Simulation summary

Task: estimate the DFT (PBEsol) result for CNNbTa (space group P3m1, trigonal).
Answer: electronic DOS in a window of about ±0.2 eV centered on the Fermi energy 0.502 states/eV per atom and mean carrier speed at the Fermi energy 3.770 10⁵ m/s

Task: estimate the HSE06@PBE result for the cesium rubidium platinum iodide CsRbPtI6 (space group F-43m, cubic) (-2.4% (111) biaxial strain, out-of-plane dimension fixed).
Answer: calculated band-gap energy 1.05 eV

Q: What does HSE06@PBE give for the lithium aluminum gallium oxide Li4AlGa3O8 (space group P1, triclinic) (-1.2% equibiaxial strain in (001))?
A: The calculated band-gap energy is 5.48 eV.

Task: estimate the PET-OMat-S+D3(BJ) (machine-learned potential) result for the lithium silver chloride LiAgCl2 (space group R3m, rhombohedral) (remark: without LO-TO splitting).
Answer: maximum zone-center phonon frequency (no LO-TO splitting) 368 cm-1

Q: What does PW91 give for intermetallic Ru2IrAg (space group C2/m, monoclinic)?
A: The electronic DOS in a window of about ±0.2 eV centered on the Fermi energy is 1.431 states/eV per atom and the mean carrier speed at the Fermi energy is 2.779 10⁵ m/s.

Task: estimate the PBE0@PBE result for wurtzite MgO (uniaxially strained by -2.4% along [1-100]).
Answer: calculated band-gap energy 5.91 eV
Experimentally, unstrained MgO (rock-salt, Fm-3m) has a band gap of 7.8 eV (approximate).

Task: estimate the DFT (PBE) result for the sodium lanthanum tin oxide NaLaSn2O6 (space group P4/mmm, tetragonal) (at p = 9 GPa).
Answer: ρ_calc 6.405 g/cc

Q: What does DFT (PBEsol) give for C4GeSi3 (space group R3m, rhombohedral)?
A: The mean atomic volume is 10.9 Å³/atom.

Task: estimate the DFT-LDA result for AlGe2SbTe5 (space group P3m1, trigonal) (at p = 3 GPa).
Answer: calculated band-gap energy 0.00 eV

Task: estimate the DFT (PBEsol) result for BaO6Sb2 (space group P-31m, trigonal) (+1.6% equibiaxial strain in (0001)).
Answer: mean atomic volume 16.2 Å³/atom
In the lab, unstrained BaO6Sb2 (P-31m) shows a volume of 15.59 Å³/atom (294 K, diffraction).

Q: What does DFT (PBE) give for the thulium nickel boride Tm3NiB4 (space group Immm, orthorhombic)?
A: The mean atomic volume is 14.9 Å³/atom.

Q: What does DFT (PBE) give for SSe3Zn4 (space group P-43m, cubic)?
A: The calculated minimum direct band gap is 1.461 eV.